{"compound": "Ca2NiRh", "space_group": "Immm", "method": "hybrid DFT (HSE06)", "atomic volume [Å3/atom]": 19.8}
{"compound": "marcasite-type ruthenium dinitride", "system": "under 6 GPa", "method": "optB88-vdW", "atomic volume [Å3/atom]": 9.0}
{"compound": "MgCu2SnSSe3", "space_group": "Cm", "method": "DFT-PBEsol", "E_form [eV atom⁻¹]": -0.52}
{"compound": "YCo3B2", "space_group": "P6/mmm", "system": "constrained to the ScCo3B2 lattice", "method": "PBEsol+SOC", "remark": "doubtful", "net spin moment [Bohr magnetons per atom]": 0.00}
{"compound": "MgHgS2", "space_group": "P-4m2", "system": "under 2 GPa", "method": "DFT-PBEsol", "(V − V0)/V0 [%]": -3.143}
{"compound": "Be2Si2N3Sb", "space_group": "C2", "method": "DFT (r2SCAN)", "lowest zone-centre optic mode frequency (negative when imaginary) [cm^-1]": 144.4, "direction-averaged optical dielectric constant": 6.175, "n∞ (orientational average)": 2.485}
{"compound": "lanthanum gallium oxide (LaGaO3)", "space_group": "P63/mmc", "method": "DFT (r2SCAN)", "lowest zone-centre optic mode frequency (negative when imaginary) [cm^-1]": 44.27, "direction-averaged optical dielectric constant": 4.119, "n∞ (orientational average)": 2.030, "birefringence (ne − no)": -0.018}
{"compound": "Ti3Nb", "space_group": "Amm2", "method": "DFT-PBEsol", "atomic volume [Å3/atom]": 16.8}
{"compound": "Au2ZnGeSe4", "space_group": "I-42m", "method": "DFT-PBEsol", "lowest zone-centre optic mode frequency (negative when imaginary) [cm^-1]": -26.18}
{"compound": "Mg2CdZnO4", "space_group": "R-3m", "system": "uniaxial strain ∥ [0001]: +2%", "method": "hybrid DFT (HSE06)", "computed band gap [eV]": 3.28}
{"compound": "Ti2V2GeSi", "space_group": "P4mm", "method": "HISS", "density of states N(E) averaged over approximately EF ± 0.2 eV [states/eV per atom]": 0.370}
{"compound": "Lu2BiPO6", "space_group": "R3m", "method": "r2SCAN+rVV10", "atomic volume [Å3/atom]": 16.3}
{"compound": "CaZr2TeO8", "space_group": "Cmmm", "system": "(001) in-plane biaxial strain of +1.5%", "method": "r2SCAN+rVV10", "computed minimum direct band gap [eV]": 3.067}
{"compound": "LaScSb", "space_group": "I4/mmm", "method": "DFT-PBEsol", "remark": "without LO-TO splitting", "highest phonon wavenumber at q = 0 (without LO–TO splitting) [cm^-1]": 226}
{"compound": "L12 NiAu3", "space_group": "Pm-3m", "method": "DFT (r2SCAN)", "density of states N(E) averaged over approximately EF ± 0.2 eV [states/eV per atom]": 0.742, "intraband plasma frequency ωp (isotropic average) [eV]": 5.950, "ρ × λ (directional average) [10⁻¹⁶ Ω m²]": 9.308, "energy difference ΔE with respect to the P4/mmm phase [meV/atom]": 57.49}
{"compound": "B2 NiMn", "system": "uniaxial strain ∥ [111]: +4.5%", "method": "DFT (r2SCAN)", "net spin moment [Bohr magnetons per atom]": 2.42}
{"compound": "Rb6Cl2IBr3", "space_group": "C2", "method": "DFT-PBEsol", "incompressibility [GPa]": 14}
{"compound": "ScZrRuCo", "space_group": "P4mm", "system": "+2.4% biaxial strain in the (100) plane", "method": "DFT-PBEsol", "density of states N(E) averaged over approximately EF ± 0.2 eV [states/eV per atom]": 0.449, "average Fermi velocity [10⁵ m/s]": 3.284, "ΔE vs. the undeformed cell [meV/atom]": 18.27, "mean in-plane stress σ∥ (positive = tensile) [GPa]": 7.307}
{"compound": "Ta4NiPd5", "space_group": "Cmmm", "method": "DFT-PBEsol", "remark": "without LO-TO splitting", "highest phonon wavenumber at q = 0 (without LO–TO splitting) [cm^-1]": 205}
{"compound": "gamma-GaSe", "space_group": "R3m", "system": "+3% shear strain between [11-20] and [1-100]", "method": "SCAN+rVV10", "computed minimum direct band gap [eV]": 1.204, "experiment": "unstrained GaSe (R3m): band gap = 2.1 eV (Photoluminescence)"}
{"compound": "CrAg5", "space_group": "Cmmm", "method": "r2SCAN+rVV10", "atomic volume [Å3/atom]": 16.8}
{"compound": "BaMn2Bi2", "space_group": "P-3m1", "method": "hybrid DFT (HSE06)", "remark": "not the ground state", "largest on-site spin moment [μB]": 4.747, "experiment": "BaMn2Bi2 (ThCr2Si2-type, I4/mmm): ordered moment = 3.83 μB (single crystal, for Mn, 4 K, single-crystal neutron diffraction)"}
{"compound": "MoRu7", "space_group": "Cmm2", "method": "DFT (r2SCAN)", "λep": 0.536, "electron mean free path (EMFP) at 300 K [nm]": 5.856}
{"compound": "K2TeCl4", "space_group": "I4/mmm", "method": "DFT-PBEsol", "remark": "without LO-TO splitting", "highest phonon wavenumber at q = 0 (without LO–TO splitting) [cm^-1]": 259}